1. C₂CuK₂O₆ (Fdd2), at 9 GPa: GW (G₀W₀@r²SCAN) calculated band gap 4.72 eV
2. C28H16N2 (C2/c), at 6 GPa: RS-DDH calculated band gap 2.38 eV
3. As₅Ga₆P (C2), +2% uniaxial deformation along [100]: DD-RSH-CAM calculated band gap 1.41 eV
4. AsPdRu (F4̄3m): r²SCAN+rVV10 calculated band gap 0.00 eV
5. Bi₂CaO₆Zr (R3): DFT (r2SCAN) calculated band gap 3.58 eV
6. NaCuMnSe2 (Cm), -1.6% biaxial strain in the (001) plane: hybrid DFT (HSE06) calculated band gap 1.73 eV
7. γ-CMo: HISS calculated band gap 0.00 eV; vs measured: CMo (NaCl type, Fm-3m): band gap 0 eV (a metal, no gap)
8. Cl₆CoRh (R3̄), at 6 GPa: revTPSS calculated band gap 0.00 eV
9. Co₂Ge₂Pt (P4/mbm): PBEsol+DMFT calculated band gap 0.00 eV
10. brownmillerite Ba₂In₂O₅, -1% uniaxial deformation along [010]: DFT (r2SCAN) calculated band gap 1.38 eV; vs measured: Ba2In2O5 (Ima2): optical gap 2.94 eV (at an unstated temperature, by diffuse reflectance spectroscopy, on a polycrystal)
11. Ba₃GeO₅ (P4̄3m): PBEsol+U calculated band gap 2.43 eV
12. Cd2Y3 (P4/mmm), at 6 GPa: OFR2 calculated band gap 0.00 eV
13. AlFe₃InSi₃ (P1̄), -2% (001) biaxial strain: DFT (r2SCAN) calculated band gap 0.16 eV
14. CdMgSSe (R3m), +0.75% uniaxial deformation along [0001]: DFT (r2SCAN) calculated band gap 1.73 eV
15. AgBi₂CuO₄ (P6̄m2): evGW0@r²SCAN calculated band gap 1.12 eV
16. C₁₀H₄F₂O₂S (Pnma), at 1.5 GPa: rVV10 calculated band gap 2.94 eV
17. CaZnSiGeN4 (I-4), +2% biaxial strain in the (001) plane, other dimensions held: TASK calculated band gap 3.19 eV
18. Hf2Ti2Al3 (P6/mmm): hybrid DFT (HSE06) calculated band gap 0.00 eV
19. CuPt-ordered AsGa₂P, at 0.5 GPa: DFT (PBEsol) calculated band gap 0.99 eV; vs measured: AsGa2P (alloy, F-43m) at ambient pressure: band gap 2.0 eV (300 K)
20. BInNa₂O₄ (I4̄): DD-r²SCANH calculated band gap 5.61 eV
21. GaPd₆W (P4/mmm), -2% (100) biaxial strain: DFT (LDA) calculated band gap 0.00 eV
22. γ′-AlNi₃, -1.6% uniaxial deformation along [111]: vdW-DF2 calculated band gap 0.00 eV; vs measured: unstrained AlNi3 (Cu3Au type, Pm-3m): band gap 0 eV (a metal, no gap)
23. BiCd₂Rb₂Sb (P4mm), lattice parameters set to Rb₂Cd₂AsBi values: DFT (PBEsol) calculated band gap 0.00 eV
24. BeCd₃S₁₀Zn₆ (Pm): hybrid DFT (HSE06) calculated band gap 2.73 eV